Simulation summary

r2SCAN+rVV10 gives Al2Bi3Na3 (space group Cmcm, orthorhombic) a density of 5.33 g/cm³, a cohesive energy of 2.57 eV/atom and a states at Fermi level of 0.035 per eV per atom. r2SCAN meta-GGA predicts that RhTc3 (space group Pmm2, orthorhombic) has a bulk modulus of 320 GPa. DD-r2SCANH with spin-orbit coupling gives Lu10O23Se4 (space group P1, triclinic) a calculated band gap of 6.38 eV. r2SCAN+U predicts that F12Hg2V3 (space group C2/m, monoclinic) has a density of 2.99 g/cm³ and an energy above competing phases of 25 meV/atom. r2SCAN meta-GGA predicts that CoNi (space group P-6m2) has a density of 9.22 g/cm³, an energy above competing phases of 23 meV/atom, a cohesive energy of 4.68 eV/atom and a states at Fermi level of 0.92 per eV per atom. r2SCAN meta-GGA predicts that CsPbPt (space group F-43m, cubic) has a formation energy of -0.21 eV/atom. HSE06 hybrid DFT gives hibonite (CA6) a volume of 9.1 Å³/atom. r2SCAN+U predicts that AlCrV2O6 (space group R3) has a largest atomic moment of 2.41 μB, a magnetisation of 0.00 T and a lead of parallel spins over the best other order of -11 meV per magnetic atom. r2SCAN+rVV10 predicts that FIOPb2 (space group Cmme, orthorhombic) has a formation energy of -1.60 eV/atom. r2SCAN+U predicts that Fe9Mg3O24Ti4 (space group P1, triclinic) has a volume of 10.2 Å³/atom. HSEsol gives BiCsSr (space group P4/nmm, tetragonal) a calculated band gap of 1.36 eV. In the lab, NaSe (P-62m) shows a formation enthalpy of -194.2 kJ/mol, or -1.006 eV/atom. HSE06 hybrid DFT gives NaSe (space group P-62m) a formation energy of -0.92 eV/atom. When CsSb (P212121) is measured, the band gap is 0.8 eV. HSE06 with spin-orbit coupling predicts that cesium monoantimonide (CsSb) (space group P3121, trigonal) has a calculated band gap of 1.37 eV. r2SCAN meta-GGA predicts that InNaS2 (space group I-42d, tetragonal) has a net magnetic moment of 0.00 μB/atom. r2SCAN+U predicts that CrCsF3 (space group C2/c, monoclinic) has a volume of 19.6 Å³/atom. In experiments on LiO (P63/mmc), the formation enthalpy is -1.639 eV/atom (298 K). In experiments on LiO (P63/mmc), the volume is 8.47 Å³/atom (diffraction). a learned potential, on a structure that the potential relaxed and DFT didn't gives LiO (space group P21/c) a volume by a learned potential, on a structure that it relaxed and DFT didn't of 8.53 Å³ per atom, a formation energy by a learned potential, on a structure that it relaxed and DFT didn't of -1.624 eV per atom and an energy above rivals by a learned potential, on a structure that it relaxed and DFT didn't of 20 meV per atom. r2SCAN meta-GGA predicts that CoNa3O4 (space group P-1, triclinic) has a largest atomic moment of 2.86 μB, a magnetisation of 0.00 T and a lead of parallel spins over the best other order of -41 meV per magnetic atom. r2SCAN meta-GGA gives LuO6Sr2Ta (space group C2/m, monoclinic) a volume of 13.8 Å³/atom. r2SCAN meta-GGA gives P2SrZn2 (space group P-3m1, trigonal) a density of 4.55 g/cm³. r2SCAN meta-GGA predicts that AsCdFO2 (space group P4/nmm, tetragonal) has a volume of 13.2 Å³/atom. HSE06 hybrid DFT predicts that CsF6N (space group R-3m, rhombohedral) has a calculated least direct gap of 4.68 eV. r2SCAN meta-GGA gives Ag2AlLu (space group Fm-3m, cubic) a shear modulus of 26 GPa and a Young's modulus of 71 GPa. r2SCAN+rVV10 predicts that BaNiSb (space group P63/mmc) (remark: the magnetic order is undecided) has a largest atomic moment of 0.20 μB, a magnetisation of 0.04 T, a size of the spin polarisation at Fermi level of 57 % and a lead of parallel spins over the best other order of 4 meV per magnetic atom. HSE06 hybrid DFT gives Cs2TeF6 (space group Fm-3m) a calculated band gap of 5.44 eV. r2SCAN meta-GGA predicts that Ca3O(CN2)2 (space group P-3m1) has a change of the mean refractive index with pressure of 4.07 10⁻³ per GPa, a largest acousto-optic figure of merit for longitudinal sound of 1.48 10⁻¹⁵ s³/kg and a largest Brillouin figure n⁷p²/ρv of 453.3 10⁻⁹ m² s/kg. r2SCAN meta-GGA predicts that Ga3NiPd2Sc3 (space group P-62m, hexagonal) has a formation energy of -0.82 eV/atom. r2SCAN+rVV10 predicts that C3SbTa5 (space group P-3m1, trigonal) (no spin) has a formation energy of -0.60 eV/atom. r2SCAN meta-GGA predicts that AgF6K (space group R-3m, rhombohedral) has a density of 3.64 g/cm³, an energy above competing phases of 6 meV/atom and a cohesive energy of 2.63 eV/atom. r2SCAN+rVV10 gives CsTi2Cl7 (space group P21/m) a net magnetic moment of 0.00 μB/atom. HSE06 hybrid DFT predicts that Sm2SCl4 (space group C2/c) (remark: 4f levels left out) has a calculated band gap of 4.58 eV. HSE06 hybrid DFT gives Al2Na3O12P3 (space group Cc, monoclinic) a formation energy of -2.59 eV/atom. r2SCAN meta-GGA predicts that F7FeNaSi (space group C2/m, monoclinic) (remark: the magnetic order is undecided) has a net magnetic moment of 0.00 μB/atom.